Calculated properties

PBEsol predicts that Rh2Zn3Pt3 in C222, orthorhombic (remark: without LO-TO splitting) has a top zone-centre optical mode of 223 1/cm.

PBEsol predicts that Cs2AlH4F in P4/mmm, tetragonal has a V/N of 19.4 Å³ per atom.

r2SCAN+D3(BJ) predicts that delafossite CuScO2 in R-3m, rhombohedral has a ΔHf of -2.61 eV/atom.

r2SCAN+rVV10 predicts that KMn2H7 in Cmmm has a near-Fermi-level density of states (DOS, window half-width ≈ 0.2 eV) of 0.151 states/eV per atom, a spin polarization near the Fermi level of -20.15 % and a highest spin moment of any atom of 3.160 Bohr magnetons.

Experimentally, TiAlCo2 (Fm-3m) has a formation enthalpy of -220 kJ/mol (powder, 298 K, high-temperature direct synthesis calorimetry). PBEsol gives TiAlCo2 in P4/mmm a ΔHf of -0.57 eV/atom.

As measured, C13H10N4O5 (C2) has a = 20.95, b = 4.712, c = 6.715 Å (single crystal, single-crystal X-ray diffraction, on the paper's own axes). HSE06+D3 predicts that C13H10N4O5 in C2, monoclinic has an a-axis length of 20.79 Å, a b of 4.680 Å, a c of 6.720 Å, a density ρ of 1.596 g cm⁻³, a mean NN distance of 1.147 Å and a β (conventional cell) of 105.8 °.

When unstrained Pt3In (yixunite, Pm-3m) is measured, the density is 18.33 g/cm³ (given as specific gravity). r²SCAN gives Pt3In in I4/mmm, tetragonal (under uniaxial strain of +1.6% in the [110] direction) an a-axis length of 4.111 Å, a c of 7.747 Å, a density ρ of 17.76 g cm⁻³, a mean NN distance of 2.824 Å, a minimum first-shell distance around In of 2.824 Å and a maximum first-shell bond length around indium of 2.932 Å.

LAK predicts that CoAlNO in Pmc2_1, orthorhombic (remark: not the ground state) has a net magnetization of 0.75 Bohr magnetons per atom.